Calculations on AgAlCo in I4mm (+4.5% equibiaxial strain in (001)) with GGA-PBEsol yield a density of states within about 0.2 eV of the Fermi energy of 0.523 states/eV per atom, a total energy per atom referenced to zero strain of 25.23 meV atom⁻¹ and an average in-plane stress (tensile positive) of 6.584 GPa. With r²SCAN, we obtain for vanadium nitride in P-62m a density of states within about 0.2 eV of the Fermi energy of 0.252 states/eV per atom. With rev-vdW-DF2, we obtain for ordered Sn0.125Ge0.25Si0.625 in P3m1 a density of states within about 0.2 eV of the Fermi energy of 0.122 states/eV per atom. Calculations on AgAl in R-3m with GGA-PBEsol yield a density of states within about 0.2 eV of the Fermi energy of 0.347 states/eV per atom. Calculations on palladium monogermanide in Pmma with GGA-PBE yield a density of states within about 0.2 eV of the Fermi energy of 0.359 states/eV per atom. Calculations on ordered NiPtGe0.5Si1.5 in Pm with RPBE (remark: doubtful: the k-mesh, or the interpolation on it, may be too coarse) yield a density of states within about 0.2 eV of the Fermi energy of 0.305 states/eV per atom. Calculations on FeNi in Pm-3m with revPBE yield a density of states within about 0.2 eV of the Fermi energy of 1.578 states/eV per atom, a spin polarisation near the Fermi level of -80.94 % and a maximum spin magnetic moment on a single atom of 2.846 μB. In the lab, FeNi (alloy, Fm-3m) shows an ordered moment of 2.6 μB (for Fe, neutron diffuse scattering). Calculations on Cu3Au-type MnNi3 with revPBE yield a density of states within about 0.2 eV of the Fermi energy of 0.891 states/eV per atom, a spin polarisation near the Fermi level of -9.69 % and a maximum spin magnetic moment on a single atom of 3.264 μB. In the lab, it shows an ordered moment of 3.2 μB (for Mn, ordered alloy). With r²SCAN, we obtain for TaTi in Cmmm a density of states within about 0.2 eV of the Fermi energy of 1.621 states/eV per atom and an average Fermi velocity of 3.762 10⁵ m/s. Calculations on NbWTe4 in P-6m2 (+1% biaxial strain in the (0001) plane) with GGA-PBEsol yield a density of states within about 0.2 eV of the Fermi energy of 0.558 states/eV per atom. Calculations on cubic CuLaO3 (initial space group P4/mmm) with WC yield a density of states within about 0.2 eV of the Fermi energy of 0.226 states/eV per atom. With LDA (VWN), we obtain for fcc nickel a density of states within about 0.2 eV of the Fermi energy of 1.678 states/eV per atom, an average Fermi velocity of 2.833 10⁵ m/s, a spin polarisation near the Fermi level of -79.28 % and a maximum spin magnetic moment on a single atom of 0.645 μB. As measured, it has an ordered moment of 0.62 μB (for Ni, neutron scattering). With GGA-PBEsol, we obtain for diplatinum silicide in P-62m (uniaxially strained by -1.5% along [1-100]) a density of states within about 0.2 eV of the Fermi energy of 0.198 states/eV per atom, a total energy per atom referenced to zero strain of 0.722 meV atom⁻¹ and a uniaxial stress (tension positive) of -0.908 GPa. With vdW-DF-cx, we obtain for Pt2Se4Te2V in P-3m1 (at 2 GPa) a density of states within about 0.2 eV of the Fermi energy of 0.486 states/eV per atom, a spin polarisation near the Fermi level of 68.68 % and a maximum spin magnetic moment on a single atom of 1.689 μB. With r2SCAN+rVV10, we obtain for CuNi in Cmmm (remark: doubtful: the average over energy may be far from the value at the Fermi level itself, and can even change the other way) a density of states within about 0.2 eV of the Fermi energy of 0.867 states/eV per atom. Calculations on hexagonal dicobalt germanide in P63/mmc (at 2 GPa) with GGA-PBEsol yield a density of states within about 0.2 eV of the Fermi energy of 1.100 states/eV per atom.